Calculated properties

When NaCl-type lanthanum monoarsenide is calculated with PET-MAD-S 1.6 (machine-learned potential), the energy of formation is -1.83 eV/atom. Experimentally, it has a formation enthalpy of -73 kcal/mol (NaCl structure).

We ran PBE+D3(BJ) on Sn4SeTe7 (Pm, No. 6) (lattice fixed to that of W4SeTe7) and found that its density of states within about 0.4 eV of the Fermi level is 0.418 states/eV per atom.

We ran DFT (LDA) on TiAl2 (Cmmm) (-0.75% biaxial strain in the (001) plane) and found that its volume is 15.0 Å³/atom. Experimentally, unstrained TiAl2 (Cmmm) has a volume of 16.09 Å³/atom (diffraction).

When Mn2Fe3 (Fmmm, No. 69) is calculated with PET-OMat-S (machine-learned potential) (remark: without LO-TO splitting), the top optical phonon is 295 cm-1.